Calculated properties

| compound | space group | method | calculated bandgap [eV] | observed |
|---|---|---|---|---|
| yttrium orthovanadate (YVO4) | I41/amd, no. 141 | DD-RSH-CAM with spin-orbit coupling | 6.11 | band gap 3.8 eV (zircon, single crystal, optical absorption and reflectance) |
| CaHgO2 | R-3m, no. 166 | QSGW | 5.81 | - |
| SrSc2Te4 | Pnma, no. 62 | HSE06 hybrid DFT | 1.14 | - |
| In3AsTe3 | Cm, no. 8 | HSE06 hybrid DFT | 0.38 | - |